Calculated properties

Formula  Space group  Case  measured  Functional  Remark  V/N [Å³ per atom]
Zn4Sn2SiGeO12  R3  P = 10 GPa  -  DFT (PBE)  -  10.0
TaWMoN3  R3  -1.5% biaxial strain in the (0001) plane  -  DFT (PBE)  -  10.3
C40 vanadium disilicide  -  uniaxial [11-20] strain of -4.5%  unstrained VSi2 (P6422): volume = 12.82 Å³/atom (diffraction)  DFT (PBE)  -  12.4
Cd2LiGe  F-43m  -  -  DFT (PBE)  -  20.0
PbSi7  I-42m  -  -  PET-MAD-S 1.6 (machine-learned potential)  -  22.2
YAlN2  I4_1/amd  -  -  DFT (PBE)  -  12.1
molybdenum phosphide  P-6m2  P = 4.5 GPa  MoP (P-6m2) at ambient pressure: volume = 14.35 Å³/atom (diffraction)  DFT (PBEsol)  -  13.9
sodium orthovanadate  I-42m  biaxial ε∥ = +1.6%, (001) plane  -  DFT (PBEsol)  -  15.0
KCu3S2  C2/m  -  volume = 18.23 Å³/atom (diffraction)  DFT (PBEsol)  -  17.2
PtNiAl3  P3m1  biaxial ε∥ = -1.5%, (11-20) plane  -  DFT (r2SCAN)  -  14.5
Si3CSn2  P3m1  at 8 GPa  -  DFT (PBEsol)  -  16.7
SnGe2Te3  Cm  -  -  DFT (PBE)  -  30.3
Na2BiSbO6  R3  biaxial ε∥ = -1%, (0001) plane  -  SCAN  doubtful: the cell isn't fully relaxed  13.3
TaWC2  R-3m  biaxial ε∥ = -4.5%, (10-10) plane  -  DFT (PBE)  -  10.3
phenacite-type germanium nitride  -  -  -  SevenNet-0 (machine-learned potential)  -  12.7
LaLuO3  C2/m  -  -  MACE-MPA-0 (machine-learned potential)  -  14.8
Cs3LuCl3Br3  R3m  P = 1.5 GPa  -  PET-OMAD-S (machine-learned potential)  -  37.3
Cd2SeTe  R-3m  -  -  DFT (PBEsol)  -  24.7
HgZnSSe  R3m  P = 4 GPa  -  DFT (PBEsol)  -  22.4
Ag3CuAl8  C222  -0.8% biaxial strain in the (001) plane  -  PET-OMAD-S (machine-learned potential)  -  16.4
Co2GeSi  Pmn2_1  -  -  PET-OMat-S (machine-learned potential)  -  12.5
Ni4GeSi3  R3  biaxial ε∥ = -1%, (0001) plane  -  DFT (PBE)  -  11.9
PdNi3Ge4  Pm  P = 15 GPa  -  DFT (PBE)  -  13.3
CaMn2SnO6  Amm2  -  -  PBE+U  -  11.6